Simulation summary

Calculations on MgPtCuTl in F-43m, cubic with PET-OMAD-S (machine-learned potential) yield an enthalpy of formation of -0.2 eV/atom.
With DFT-r2SCAN, we obtain for Ba2SrMn2O8 in R-3m an electron effective mass of 1.63 m_0.
With MACE-MPA-0 (machine-learned potential), we obtain for CoRh2Ni3Zn6 in Immm an incompressibility of 153 GPa.
Calculations on InGaAl4N3P3 in Cm, monoclinic (uniaxial strain ∥ [100]: +1.5%) with DFT-r2SCAN yield an energy relative to the unstrained structure of 1.898 meV per atom and a stress along the uniaxial loading direction (positive for tension) of 2.570 GPa.
Calculations on Ba2CdWO6 in I4/m, tetragonal with DFT-HSE06 yield a calculated minimum vertical band gap of 4.848 eV.
With PET-OMat-S (machine-learned potential), we obtain for Ir2Si in Fm-3m an incompressibility of 253 GPa.
Calculations on HfTa2Ru3 in P4/mmm with DFT-PBEsol (remark: doubtful: the cell is unstable against strain in DFT) yield a C11 of 236.4 GPa, a C12 of 292.9 GPa, a C13 of 212.9 GPa, a C33 of 327.4 GPa and a C44 of 83.02 GPa.
With AM05, we obtain for 3C-aluminium nitride a calculated minimum vertical band gap of 4.166 eV. In the lab, AlN (F-43m) shows a smallest direct gap of 5.93 eV (film, spectroscopic ellipsometry).
Calculations on Heusler Co2FeSn in Fm-3m with DFT (LDA) yield a magnetization M of 1.2 μB/atom. Measurements on Co2FeSn (Fm-3m) find a saturation moment per atom of 1.295 μB (film, 5 K, magnetometry).
Calculations on Na2H2S in C2/c, monoclinic with DFT-PBEsol (remark: doubtful) yield an electron effective mass of 0.42 m_0.
With DFT-HSE06, we obtain for Cu2Al2SeS3 in C2, monoclinic a calculated minimum vertical band gap of 2.859 eV.
Calculations on wurtzite-derived Mg2SbN3 in Cmc21, orthorhombic (uniaxial strain ∥ [001]: -0.8%) with DFT-PBEsol (remark: without LO-TO splitting) yield a highest optical phonon frequency at Γ of 733 1/cm.
Calculations on NaCl-type strontium monoxide with HSE12s yield a calculated energy gap of 5.0 eV. In experiments on SrO (Fm-3m), the band gap is 6.0 eV.
With DFT-HSE06, we obtain for Ta6C3N in R3 a calculated energy gap of 0.0 eV.
Calculations on Cs2RbMg3H9 in R-3m, rhombohedral with DFT (LDA) yield a calculated minimum vertical band gap of 3.069 eV.
Calculations on Ti2Sn in P63/mmc, hexagonal with DFT (LDA) yield an enthalpy of formation of -0.4 eV/atom.